DFT results

Ga_Au in monoclinic Pt₂AuAg in P2/m, #10 (dopant: Ga, 25%) was studied in GGA-PBEsol, where its unit-cell parameter a equals 4.845 Å, its length of lattice vector b equals 2.787 Å, its c-axis length equals 4.890 Å, its average nearest-neighbor distance at the 12-coordinate dopant site equals 2.782 Å and its relative change in volume per atom equals -0.926 %.
Within GGA-PBEsol, Ga substituting for Al in alpha-AlF3 in R-3c (1 in 8) is found to have a unit-cell parameter a of 4.955 Å, a c-axis length of 12.58 Å, an average nearest-neighbor distance at the 6-coordinate dopant site of 1.884 Å and a relative change in volume per atom of 0.899 %.
monoclinic PtPd₂Hg in C2/m, #12 was studied in GGA-PBE, where its unit-cell parameter a equals 9.305 Å, its length of lattice vector b equals 2.908 Å, its c-axis length equals 5.009 Å, its density equals 15.16 g/cc, its average nearest-neighbor distance ⟨d_NN⟩ equals 2.814 Å and its angle β between the conventional lattice vectors a and c equals 100.3 degrees.
Al_Zn (next to 4 S) in rhombohedral CdZnSSe in R3m, #160 (1/8 substitution) was studied in r²SCAN, where its unit-cell parameter a equals 4.073 Å, its c-axis length equals 40.60 Å, its average nearest-neighbor distance at the 4-coordinate dopant site equals 2.342 Å and its relative change in volume per atom equals 1.496 %.
monoclinic ordered WSe₁.₂₅Te₀.₇₅ in Cm, #8 was studied in rVV10, where its unit-cell parameter a equals 27.95 Å, its length of lattice vector b equals 3.440 Å and its c-axis length equals 5.954 Å.
In_Si in Si-II (dopant: In, 3.12%) was studied in GGA-PBEsol, where its unit-cell parameter a equals 4.787 Å, its c-axis length equals 2.694 Å, its average nearest-neighbor distance at the 6-coordinate dopant site equals 2.763 Å and its relative change in volume per atom equals 2.681 %.
CsCl-type MgSc was studied in GGA-PBEsol, where its unit-cell parameter a equals 3.563 Å, its density equals 2.542 g/cc, its average nearest-neighbor distance ⟨d_NN⟩ equals 3.086 Å and its separation of the closest pair of atoms equals 3.086 Å. In experiments on it, a = 3.597 Å (experiment quoted from Pearson's Handbook).
Within GGA-PBEsol, C40 CrSi₂ in P6₂22, #180 is found to have a unit-cell parameter a of 4.367 Å and a c-axis length of 6.315 Å. Experiment gives it a = 4.431 Å (C40 type, 298 K).
face-centered cubic Rh was studied in GGA-PBEsol, where its unit-cell parameter a equals 3.780 Å, its density equals 12.66 g/cc, its average nearest-neighbor distance ⟨d_NN⟩ equals 2.673 Å and its mean bond length at the Rh site for 12-fold coordination equals 2.673 Å. Measurements on Rh (Fm-3m) find a = 3.796 Å (fcc, 293 K) and a density of 12.4 g/cm³ (cubic).
CuAu-I ordered InGaAs2 in P-4m2 was studied in GGA-PBEsol, where its unit-cell parameter a equals 4.148 Å and its c-axis length equals 5.903 Å.
Within GGA-PBE, tetragonal ZrTaC₂ in P4/mmm, #123 is found to have a unit-cell parameter a of 3.245 Å and a c-axis length of 4.562 Å.
Within rev-vdW-DF2, CdCl2-type NiI₂ (remark: not the ground state) is found to have a unit-cell parameter a of 3.918 Å, a c-axis length of 19.55 Å, a density of 5.990 g/cc, an average nearest-neighbor distance ⟨d_NN⟩ of 2.721 Å and an average layer-to-layer distance of 6.518 Å. In the lab, NiI2 (R-3m) shows a = 3.892 Å (CdCl2 type) and a density of 5.83 g/cm³ (hexagonal).